DFT results

| Formula | Symmetry | Case | Functional | Remark | Result | measured |
|---|---|---|---|---|---|---|
| cubic WVNbTi | #216 | at 3 GPa | r²SCAN | without LO-TO splitting | highest zone-center phonon 244 cm⁻¹ | - |
| rhombohedral Pb2Ge3 | #166 | - | HSE06 | - | calculated band gap 0.0 eV | - |
| tetragonal ordered In0.5Al0.5Si | #123 | - | HSE06 | doubtful: it relaxed to a cell whose proportions differ from the given one's by over 8% | calculated band gap 0.0 eV | - |
| hexagonal GaInO3 | #194 | -2.25% uniaxial strain along [11-20] | GGA-PBEsol | without LO-TO splitting | highest zone-center phonon 649 cm⁻¹ | - |
| tetragonal Cu3V | #139 | - | optB86b-vdW | - | density of states within about 0.4 eV of the Fermi level 0.681 states/eV per atom | - |
| monoclinic Ga5NPAs3 | #8 | - | r²SCAN | - | volume 20 Å³ per atom | - |
| ScIn2N3 | P3m1 | - | r²SCAN | doubtful | hole mass (harmonic mean over directions) 0.728 m_e | - |
| monoclinic NbCuO3 | #12 | +1.6% biaxial strain in the (001) plane | GGA-PBEsol | - | calculated smallest direct gap 1.076 eV | unstrained NbCuO3 (C2/m): smallest direct gap = 2.09 eV (powder, diffuse reflectance) |
| orthorhombic ordered Mg0.4Cd0.4Hg0.2Se | #44 | - | CAM-B3LYP+SOC | - | calculated band gap 4.2 eV | - |
| tetragonal Li2Cs2OIBr | #107 | - | HSE06 | - | calculated band gap 3.1 eV | - |
| orthorhombic ordered Hf0.5Zr1.5Ga | #42 | - | TASK | - | density of states within about 0.2 eV of the Fermi level 0.830 states/eV per atom | - |
| CsLiSeO4 | F-43m | - | HSE06+BSE | - | binding energy of the lowest direct exciton 2.546 eV; energy of the lowest bright exciton 5.198 eV; refractive index at 589 nm with excitons 1.632 | - |
| AgMn2InTe4 | I-42m | +0.75% biaxial strain in the (001) plane | HSE06 | without LO-TO splitting | highest zone-center phonon 183 cm⁻¹ | - |
| hexagonal ordered GaTe0.5Se0.5 | #187 | - | r²SCAN+D3(BJ) | - | lowest optical phonon at the zone centre (negative if imaginary) 18.17 cm⁻¹ | - |
| hexagonal InCuLa | #194 | - | GGA-PBEsol | - | formation energy -0.3 eV per atom | - |
| trigonal CdNaCsS2 | #156 | - | GGA-PBEsol | - | volume 28 Å³ per atom | - |
| cubic ZrLuF6 | #225 | - | SCAN | - | density of states within about 0.2 eV of the Fermi level 1.125 states/eV per atom | - |
| Hg2Mg2Se3Te | P-4m2 | - | PET-OMat-S (machine-learned potential) | without LO-TO splitting | highest zone-center phonon 283 cm⁻¹ | - |
| tetragonal CuNb | #123 | on the lattice of NbPt | AM05 | - | calculated band gap 0.0 eV | - |
| trigonal ordered Cd2BeS0.5Te2.5 | #156 | - | r²SCAN | without LO-TO splitting | highest zone-center phonon 516 cm⁻¹ | - |
| orthorhombic ordered RbI0.5Cl0.5 | #38 | - | HSEsol | - | transverse speed of sound in a polycrystal 1.347 km/s; elastic Debye temperature 129.1 K | - |
| orthorhombic ordered Mg0.75Zn0.25O | #65 | +1.2% biaxial strain in the (001) plane | MS1 | - | volume 10 Å³ per atom | - |
| tetragonal GaBiO2S | #99 | - | rVV10 | - | formation energy -1.3 eV per atom | - |
| hexagonal ordered CaHgSi0.5Ge0.5 | #187 | - | PET-OMAD-S (machine-learned potential) | - | volume 23 Å³ per atom | - |